Simulation summary

DFT (r2SCAN) predicts that C$_6$Nb$_3$Sr (R3m) (remark: doubtful: it includes the strain energy of another functional's geometry) has a formation energy per atom of 0.01 eV atom⁻¹.

DFT (r2SCAN) gives bismuth (C2/m) an electronic DOS in a window of about ±0.4 eV centered on the Fermi energy of 0.514 states/eV per atom.

WC predicts that rock-salt LaTe (Fm-3m) (+0.75% biaxial strain in the (110) plane) has a cell volume per atom of 33.3 A^3/atom. Experimentally, unstrained LaTe (Fm-3m) has a volume of 33.11 Å³/atom (diffraction).

hybrid DFT (HSE06) gives corundum vanadium sesquioxide (R$\bar{3}$c) (uniaxial strain ε = +2.4% along [0001]) a net spin moment of 0.80 μ_B/atom.

DFT-PBE gives titanium oxyfluoride (P4/mmm) (pressurized to 4.5 GPa) a cell volume per atom of 13.9 A^3/atom.

rSCAN gives ordered AlP$_{0.75}$As$_{0.25}$ (I$\bar{4}$2m) (-0.5% isotropic strain within the (001) plane) an effective mass of electrons of 0.31 m0.

PET-OMat-S (machine-learned potential) predicts that AuLa (Cmcm) (-0.5% isotropic strain within the (001) plane) has a cell volume per atom of 27.8 A^3/atom.

vdW-DF-cx predicts that LiS$_2$Sc (R$\bar{3}$m) (remark: doubtful: it includes the strain energy of another functional's geometry) has a formation energy per atom of -2.11 eV atom⁻¹.

PET-OMat-S (machine-learned potential) predicts that Fe2CoPd (I4/mmm) has a softest optical mode frequency at q = 0 (negative if unstable) of 118.3 cm^-1.

rVV10 predicts that CaSSrTe (R3m) has a hole eff. mass (directional harmonic avg.) of 0.406 m0.

CHGNet 0.3.0 (machine-learned potential) gives C15b AuBe$_5$ a G$_H$ of 33.57 GPa, a Hill Young's modulus E$_H$ of 92.09 GPa, a C11 of 163.9 GPa, a C12 of 97.39 GPa, a C44 of 33.79 GPa and a VRH Poisson's ratio of 0.372.

HSE03 predicts that strontium titanate (Amm2) has a calculated band gap of 3.18 eV. When SrTiO3 (perovskite) is measured, the band gap is 3.2 eV (n-type anode, band-gap light photon energy).

rigid-ion Morse (force field) gives GeO$_6$Si$_2$ (C222) (+1% isotropic strain within the (001) plane) a cell volume per atom of 15.0 A^3/atom.

mBJ predicts that ScGa3O6 (Cm) has a calculated minimum vertical band gap of 4.955 eV.

DFT-PBE gives Co$_3$InS$_2$Sn (R$\bar{3}$m) (+1.5% isotropic strain within the (11$\bar{2}$0) plane) an a of 5.353 Å, a lattice constant c of 13.83 Å, a mass density of 6.968 g cm⁻³, a mean nearest-neighbour distance of 2.321 Å, a shortest center-to-vertex distance in the Sn coordination polyhedron of 2.631 Å and a first-shell Sn bond distance (max.) of 2.677 Å. As measured, unstrained Co3InS2Sn (rhombohedral, R-3m) has a = 5.319 Å.

DFT-PBE gives N$_2$OSiZr (P2$_1$) a softest optical mode frequency at q = 0 (negative if unstable) of 119.8 cm^-1, an average electronic part of the relative permittivity of 4.244 and an orientationally averaged refractive index in the long-wavelength limit of 2.060.

DFT-PBEsol gives CrMoNb (P3m1) an electronic DOS in a window of about ±0.2 eV centered on the Fermi energy of 0.594 states/eV per atom and a mean carrier speed at the Fermi energy of 6.368 10⁵ m/s.

PBE+D3(BJ) gives In6NAs5 (P3m1) (remark: doubtful: it includes the strain energy of another functional's geometry) a formation energy per atom of -0.02 eV atom⁻¹.

DFT-PBEsol predicts that Al$_2$GaInN$_4$ (P$\bar{6}$m2) (pressurized to 6 GPa) has a cell volume per atom of 11.2 A^3/atom.

PBE0@PBE gives CaSe$_2$ (I4/mmm) a calculated minimum vertical band gap of 2.090 eV.

LAK predicts that Mo$_3$NbSe$_8$ (Pmm2) (under biaxial strain of -2.25% in the (001) plane, other dimensions fixed) (remark: doubtful) has an electronic DOS in a window of about ±0.4 eV centered on the Fermi energy of 0.250 states/eV per atom.

DFT (LDA) predicts that 1T-titanium diselenide (pressurized to 2 GPa) has an electronic DOS in a window of about ±0.2 eV centered on the Fermi energy of 0.319 states/eV per atom and a mean carrier speed at the Fermi energy of 4.736 10⁵ m/s.

RPBE gives rocksalt indium nitride (+1.6% isotropic strain within the (001) plane) a strain energy per atom of 4.854 meV/atom and an average in-plane stress (σ$_{xx}$ + σ$_{yy}$)/2 (tensile > 0) of 3.261 GPa.

DFT-PBE gives NaCl (P63/mmc) (started as P-62m) an average electronic part of the relative permittivity of 2.471, an orientationally averaged refractive index in the long-wavelength limit of 1.572 and an optical anisotropy Δn (n$_e$ − n$_o$) of 0.019. As measured, NaCl (Fm-3m) has a refractive index of 1.5 (visible). As measured, NaCl (NaCl structure, Fm-3m) has an electronic permittivity of 2.25 (square of refractive index).